First-principles data

crystal & symmetry & system & method & calculated electronic band gap [eV] & measured \\
\hline
monoclinic Cd2MgO3 & Cm & - & HSE06@PBE & 1.82 & - \\
orthorhombic TiHfZr2Pb4O12 & Amm2 & - & B3LYP & 3.82 & - \\
ε-dititanium nitride & - & (100)-oriented surface, 5.0 Å film & PBEsol & 0.00 & - \\
orthorhombic GaIn2P2As & Imm2 & - & r²SCAN & 1.19 & - \\
β-mercury(II) sulfide & F-43m & - & HSE06 & 0.42 & HgS (F-43m): optical gap = 0.54 eV (film, absorption edge from transmission and reflection) \\
SnGe4S7Se3 & - & sheet & rSCAN & 0.48 & - \\
CsRb3 & Fm-3m & - & r²SCAN & 0.00 & - \\
SrAg2 & Imma & - & PBE+D3(BJ) & 0.00 & - \\